Computed values

| crystal | space group | system | theory | remark | result | measured |
|---|---|---|---|---|---|---|
| Ti-site-substituted SrTiO3 in the perovskite structure (1 Hf per 4 f.u.) | - | P1 film in (001) orientation, strained 0% along both in-plane directions, a ≤ b in the pseudocubic basis | PBEsol | not checked against measurements; for one orientation of the dopants | lattice constant a 3.942 Å; lattice constant b 3.942 Å; lattice constant c 3.961 Å; volume per formula unit 61.55 Å³; mean bond angle at the anions that join octahedra 166.0 degrees; largest deviation of a cell angle from 90° 0.1 degrees | - |
| In-doped wurtzite GaN with In on 41.7% of cation sites | - | zero external stress, random alloy modelled by one Ga28In20N48 SQS | PBEsol | not checked against measurements | lattice constant a 3.328 Å; lattice constant c 5.404 Å | - |
| Ruddlesden–Popper (RP) compound Sr3Hf2O7 | - | (001) film at 0% biaxial strain, space group Cmc21, the ideal Ruddlesden-Popper cell's axes a ≤ b | PBEsol | not checked against measurements | lattice constant a 4.080 Å; lattice constant b 4.080 Å; lattice constant c 20.754 Å; volume per formula unit 172.76 Å³; mean bond angle at the anions that join octahedra 158.2 degrees | - |
| wurtzite AlN with La on 8.33% of the cation sites | - | (0001) film at +2% biaxial strain, one quasi-random Al44La4N48 cell | r2SCAN | not checked against measurements | lattice constant a 3.248 Å; lattice constant c 5.016 Å | - |
| wurtzite GaN alloyed with Zn at 8.33% of the metal sites and O at 8.33% of the non-metal sites | - | zero external stress, random alloy modelled by one Ga44Zn4N44O4 SQS | LDA | not checked against measurements | lattice constant a 3.157 Å; lattice constant c 5.145 Å | - |
| hexagonal close-packed ruthenium | - | - | RPBE | - | lattice constant a 2.7345 Å; lattice constant c 4.3121 Å | a = 2.704, c = 4.282 Å (hcp, 298 K) |
| polar orthorhombic (Pca21) Hf0.5Zr0.5O2 with Al on 12.5% of the cation sites and W on 6.25% of the cation sites | - | stress-free, one quasi-random Hf13Zr13Al4W2O64 cell | PBEsol | not checked against measurements | lattice constant a 5.260 Å; lattice constant b 4.982 Å; lattice constant c 5.024 Å | - |
| polar orthorhombic (Pca21) ZrO2 with S on 6.25% of the anion sites | - | unstrained Zr32O60S4 supercell | HSE06 | not checked against measurements | lattice constant a 5.317 Å; lattice constant b 5.143 Å; lattice constant c 5.105 Å | - |
| layered hexagonal (held flat) AlN with Sc on 33.3% of the cation sites | - | clamped to the wurtzite phase's (0001) plane at +2% biaxial strain, one quasi-random Al32Sc16N48 cell | r²SCAN+rVV10 | not checked against measurements | lattice constant a 3.327 Å; lattice constant c 4.396 Å | - |
| wurtzite AlN with Sc on 27.1% of the cation sites | - | (0001) film at +1% biaxial strain, one quasi-random Al35Sc13N48 cell | PBEsol | not checked against measurements | lattice constant a 3.267 Å; lattice constant c 4.934 Å | - |
| polar orthorhombic (Pca21) ZrO2 with Cr on 12.5% of the cation sites and compensating vacancies on 3.12% of the O sites | - | stress-free, one quasi-random Zr28Cr4O62 cell | LDA | not checked against measurements | lattice constant a 5.175 Å; lattice constant b 4.983 Å; lattice constant c 5.023 Å | - |
| CaHg3 | P6_3/mmc, No. 194 | - | r2SCAN | - | lattice constant a 6.684 Å; lattice constant c 5.076 Å | a = 6.633, c = 5.02 Å (Mg3Cd type) |
| Ti-site-substituted BaTiO3 in the perovskite structure (7 Hf per 8 f.u.) | - | one quasi-random supercell, stress: none, space group: P4/m, pseudocubic axes: a ≤ b ≤ c | LDA | not checked against measurements; its symmetry isn't settled | lattice constant a 4.102 Å; lattice constant b 4.102 Å; lattice constant c 4.109 Å; volume per formula unit 69.13 Å³; mean bond angle at the anions that join octahedra 176.4 degrees | - |
| polar orthorhombic (Pca21) Hf0.5Zr0.5O2 with Yb on 12.5% of the cation sites and compensating vacancies on 3.12% of the O sites | - | stress-free, one quasi-random Hf14Zr14Yb4O62 cell | PBEsol | not checked against measurements | lattice constant a 5.238 Å; lattice constant b 5.065 Å; lattice constant c 5.108 Å | - |
| Mg and Ti co-doped wurtzite Al0.67Sc0.33N (2.08% and 2.08% of cation sites, respectively) | - | zero external stress, random alloy modelled by one Al30Sc16TiMgN48 SQS | HSE06 | not checked against measurements | lattice constant a 3.275 Å; lattice constant c 4.988 Å | - |
| a random wurtzite Ga0.75In0.25N alloy | - | - | r2SCAN | - | lattice constant a 3.273 Å; lattice constant c 5.317 Å; mean Ga-N bond length 1.962 Å; mean In-N bond length 2.130 Å | - |
| rock salt AlN with Zn on 8.33% of the cation sites and Ti on 8.33% of the cation sites | - | stress-free, one quasi-random Al40Zn4Ti4N48 cell | PBEsol | not checked against measurements | lattice constant a 4.088 Å | - |
| rock salt GaN with Er on 25% of the cation sites | - | stress-free, one quasi-random Ga36Er12N48 cell | PBEsol | not checked against measurements | lattice constant a 4.438 Å | - |
| Cs7O | P-6m2 | - | r2SCAN | - | lattice constant a 16.641 Å; lattice constant c 9.404 Å | a = 16.309, c = 9.154 Å (single crystal, 223 K, X-ray diffraction) |
| Ca2Pd3Ge | R-3m, No. 166 | - | PBEsol | - | lattice constant a 5.5655 Å; lattice constant c 12.2344 Å | a = 5.619, c = 12.167 Å (single crystal, single-crystal X-ray diffraction) |
| zinc blende GaN with Zn on 4.17% of the cation sites and Nb on 2.08% of the cation sites | - | stress-free, one quasi-random Ga45Zn2NbN48 cell | r²SCAN+rVV10 | not checked against measurements | lattice constant a 4.502 Å | - |
| ZrNi2Al5 | I4/mmm, No. 139 | - | PBEsol | - | lattice constant a 3.9874 Å; lattice constant c 14.4581 Å | a = 4.01 Å (tetragonal) |
| rutile TiO2 with 1 La for Ti and 1 F for O in 8 formula units | - | lowest arrangement found, stress-free, space group P1, the ideal rutile cell's axes a ≤ b | PBEsol | not checked against measurements; the rutile cell is partly reconstructed | lattice constant a 4.961 Å; lattice constant b 4.990 Å; lattice constant c 2.960 Å; volume per formula unit 36.08 Å³; largest deviation of a cell angle from 90° 10.0 degrees | - |
| Hf0.5Zr0.5O2 in the polar orthorhombic Pca2_1 structure with Y replacing 12.5% and Ge replacing 6.25% of the cations, charge-balanced by vacancies on 3.12% of the O sites | - | zero external stress, random alloy modelled by one Hf13Zr13Y4Ge2O62 SQS | LDA | not checked against measurements | lattice constant a 5.186 Å; lattice constant b 5.039 Å; lattice constant c 5.058 Å | - |
| NiB (nickel monoboride) | Cmcm, No. 63 | lattice constants a < c < b | r2SCAN | - | lattice constant a 2.918 Å; lattice constant b 7.305 Å; lattice constant c 2.963 Å | a = 2.925, b = 7.396, c = 2.966 Å (diffraction, on the paper's own axes) |
| In-substituted Al0.83Sc0.17N in the layered hexagonal phase, kept flat, with In at 2.08% cation-site occupancy | - | zero external stress, random alloy modelled by one Al39Sc8InN48 SQS | r2SCAN | not checked against measurements | lattice constant a 3.373 Å; lattice constant c 4.240 Å | - |
| Ga-substituted Al0.67Sc0.33N in the layered hexagonal phase, kept flat, with Ga at 8.33% cation-site occupancy | - | film constrained in plane to the (0001) net of the wurtzite phase, equibiaxial strain +2%, alloy modeled by one Al28Sc16Ga4N48 SQS | LDA | not checked against measurements | lattice constant a 3.313 Å; lattice constant c 4.366 Å | - |
| SrMg2Pd | Cmcm, No. 63 | lattice constants a < c < b | r2SCAN | - | lattice constant a 4.378 Å; lattice constant b 11.302 Å; lattice constant c 8.198 Å | a = 4.364 Å (single crystal, single-crystal X-ray diffraction, on the paper's own axes) |
| BaAu2 | P6/mmm, No. 191 | - | r2SCAN | - | lattice constant a 4.841 Å; lattice constant c 4.194 Å | a = 4.804, c = 4.119 Å (diffraction) |
| Sc3MgRu2 | P4/mmm, No. 123 | - | r2SCAN | - | lattice constant a 3.241 Å; lattice constant c 10.795 Å | - |
| layered hexagonal (held flat) GaN with Ca on 12.5% of the cation sites and Ti on 12.5% of the cation sites | - | stress-free, one quasi-random Ga36Ca6Ti6N48 cell | PBEsol | not checked against measurements | lattice constant a 3.418 Å; lattice constant c 4.623 Å | - |
| zincblende Ga0.75Sc0.25N with 16.7% Al cation substitution | - | zero external stress, random alloy modelled by one Ga28Sc12Al8N48 SQS | r²SCAN+rVV10 | - | lattice constant a 4.562 Å | - |